Calculated properties

tetragonal PbLa2Te4 (space group I-42d)
functional: G0W0 with spin-orbit coupling
theoretical band-gap energy: 1.41 eV

tetragonal BaCaZr2O6 (space group I4mm)
functional: HSE06
theoretical band-gap energy: 4.87 eV

orthorhombic Ba2Ga2O5 (space group Pbca)
functional: HSE06
theoretical band-gap energy: 4.81 eV

orthorhombic Li3SbS4 (space group Pmn21)
functional: HSE06
theoretical band-gap energy: 3.42 eV

cubic Hf7TiO16 (space group F-43m), without spin polarization
functional: r2SCAN0
theoretical band-gap energy: 6.51 eV

orthorhombic LaPS (space group Pnma), start: r²SCAN
functional: GW (G₀W₀@r2SCAN)
theoretical band-gap energy: 0.94 eV

cubic InAl26P27 (space group F-43m)
functional: B3LYP
theoretical band-gap energy: 2.97 eV

Cd12Zn3SnS16 (space group I-43m), no spin
functional: r2SCANh
theoretical band-gap energy: 1.59 eV

triclinic Sr8Pa3RuF44 (space group P1)
functional: HSE06
theoretical band-gap energy: 2.63 eV

MgZn2S3 (space group Cc)
functional: HSE06
theoretical band-gap energy: 3.72 eV

wurtzite-kesterite Ag2ZnSnS4
functional: HSE06
theoretical band-gap energy: 1.82 eV

α-Ga4GeO8, start: r²SCAN
functional: GW (G₀W₀@r2SCAN)
theoretical band-gap energy: 5.11 eV

monoclinic Li3SrP2 (space group C2/m)
functional: G0W0 with spin-orbit coupling
theoretical band-gap energy: 1.24 eV

triclinic Zn8RuTa7O28 (space group P1)
functional: HSE06
theoretical band-gap energy: 2.60 eV

trigonal Bi2In2Se5 (space group P3m1)
functional: G0W0 with spin-orbit coupling
theoretical band-gap energy: 0.43 eV

CuAlTeS (space group Cc)
functional: HSE06
theoretical band-gap energy: 2.51 eV

orthorhombic Ca3Ga3Al2 (space group Cmcm)
functional: r2SCAN
theoretical band-gap energy: 0.00 eV

monoclinic Ag2TiO3 (space group C2/c)
functional: HSE06
theoretical band-gap energy: 2.64 eV

tetragonal TiNiRh2 (space group P4/mmm), without spin polarization
functional: r2SCAN
theoretical band-gap energy: 0.00 eV

RbUBr6 (space group R-3)
functional: r2SCAN+rVV10
theoretical band-gap energy: 1.56 eV

cubic Y4CoGa12 (space group Im-3m)
functional: r2SCAN
theoretical band-gap energy: 0.00 eV

MgZn2P2 (space group P-3m1)
functional: G0W0 with spin-orbit coupling
theoretical band-gap energy: 1.38 eV

Mg3ZnSe4 (space group Pmn21)
functional: HSE06
theoretical band-gap energy: 3.39 eV

hexagonal KCd(CO3)F (space group P-6c2)
functional: HSE06
theoretical band-gap energy: 4.94 eV
experiment: KCd(CO3)F (P-6m2): optical gap = 5.46 eV (powder, UV-vis diffuse reflectance)